Calculated properties

According to GGA-PBEsol, NbAs (I4$_1$md, no. 109) (+2.4% [001] uniaxial strain) (remark: doubtful: the k-mesh, or the interpolation on it, may be too coarse; without LO-TO splitting) has a highest-frequency Γ mode without LO–TO splitting of 271 cm^-1. Measurements on NbAs (I41md) find a highest zone-centre phonon of 268 cm⁻¹ (at room temperature, by Raman spectroscopy, on a single crystal).
According to PET-OMat-S+D3(BJ) (machine-learned potential), VCoSi (F$\bar{4}$3m, no. 216) (+3% strain along the [001] axis, no transverse cell relaxation) (remark: without LO-TO splitting) has a highest-frequency Γ mode without LO–TO splitting of 365 cm^-1.
According to GGA-PBE, SnZnSeTe (P3m1) (remark: without LO-TO splitting) has a highest-frequency Γ mode without LO–TO splitting of 220 cm^-1.
According to PET-OMat-S+D3(BJ) (machine-learned potential), WMoS$_2$Se$_2$ (P3m1, no. 156) (remark: without LO-TO splitting) has a highest-frequency Γ mode without LO–TO splitting of 441 cm^-1.
At the r²SCAN level, ThB$_6$ (Pm$\bar{3}$m, no. 221) (+1.6% (001) biaxial strain, out-of-plane dimension fixed) (remark: without LO-TO splitting) shows a highest-frequency Γ mode without LO–TO splitting of 1272 cm^-1.
At the GGA-PBEsol level, ZnSiN$_2$ (P3m1, no. 156) (+2.25% (0001) biaxial strain, out-of-plane dimension fixed) (remark: without LO-TO splitting) shows a highest-frequency Γ mode without LO–TO splitting of 967 cm^-1.
According to GGA-PBEsol, Si3GeSn2 (I-4m2) (remark: without LO-TO splitting) has a highest-frequency Γ mode without LO–TO splitting of 367 cm^-1.
At the LDA level, a sheet of BiSbTe$_3$ (remark: without LO-TO splitting) shows a highest-frequency Γ mode without LO–TO splitting of 172 cm^-1.
At the GGA-PBEsol level, dhcp Al (remark: without LO-TO splitting) shows a highest-frequency Γ mode without LO–TO splitting of 322 cm^-1.
At the MACE-MPA-0 (machine-learned potential) level, Fe$_3$Ni$_5$ (Pm, no. 6) (remark: without LO-TO splitting) shows a highest-frequency Γ mode without LO–TO splitting of 271 cm^-1.
According to GFN1-xTB (tight binding), a sheet of WMoSe$_4$ (+1% in-plane biaxial strain) (remark: without LO-TO splitting) has a highest-frequency Γ mode without LO–TO splitting of 304 cm^-1.
According to LDA+SOC, MoC (F$\bar{4}$3m, no. 216) (in the TaC lattice) (remark: without LO-TO splitting) has a highest-frequency Γ mode without LO–TO splitting of 505 cm^-1.
At the PET-OMat-S (machine-learned potential) level, CsYHf$_2$O$_6$ (P4/mmm, no. 123) (remark: without LO-TO splitting) shows a highest-frequency Γ mode without LO–TO splitting of 800 cm^-1.
According to LDA, TiSnS$_4$ (I$\bar{4}$, no. 82) (-3% [001] uniaxial strain) (remark: without LO-TO splitting) has a highest-frequency Γ mode without LO–TO splitting of 435 cm^-1.
According to PET-OMAD-S (machine-learned potential), HfZr$_3$WC$_5$ (R3m, no. 160) (remark: without LO-TO splitting) has a highest-frequency Γ mode without LO–TO splitting of 692 cm^-1.
According to PET-OMat-S (machine-learned potential), Al$_4$P$_3$As (Amm2, no. 38) (-3.6% (001) biaxial strain, out-of-plane dimension fixed) (remark: without LO-TO splitting) has a highest-frequency Γ mode without LO–TO splitting of 459 cm^-1.